First-principles data

At the WC+SOC level, fluorite-type AuIn2 (under an applied pressure of 4 GPa) shows a N(E) within ~0.2 eV of E_F of 0.327 states/eV per atom and an average v_F of 11.29 10⁵ m/s.
At the DFT (PBEsol) level, LaPS4 in I-4 shows a ΔH_f of -1.1 eV/atom.
According to DFT (PBEsol), tetragonal SrCu2Ge2 in I4/mmm, #139 has a N(E) within ~0.2 eV of E_F of 0.314 states/eV per atom, a G_VRH of 45.27 GPa, a Hill Young's modulus E_H of 114.7 GPa, an elastic modulus C11 of 163.6 GPa, an elastic modulus C12 of 24.57 GPa and an elastic modulus C13 of 55.96 GPa.
At the PET-MAD-S 1.6 (machine-learned potential) level, hexagonal NaSrSb in P-62m, #189 shows a volume per atom of 32 Å³/atom.
At the DFT (PBEsol) level, O3-NaScO2 in R-3m, #166 (remark: doubtful; without LO-TO splitting) shows a highest optical phonon frequency at Γ of 531 cm⁻¹.
At the DFT (PBEsol) level, trigonal SrMg2N2 in P-3m1, #164 (+1.6% uniaxial deformation along [11-20], cell otherwise fixed) shows a nearest-neighbor distance averaged over all atoms of 2.278 Å, a shortest Mg–neighbor distance in the first coordination shell of 2.165 Å and a distance from Mg to its farthest first-shell neighbor of 2.233 Å.
According to DFT (PBE), trigonal SrAl2Si2 in P-3m1, #164 has a N(E) within ~0.2 eV of E_F of 0.132 states/eV per atom.
According to DFT-LDA, face-centered cubic Pt has a volume per atom of 15 Å³/atom. In the lab, Pt (Fm-3m) shows a volume of 15.08 Å³/atom (diffraction).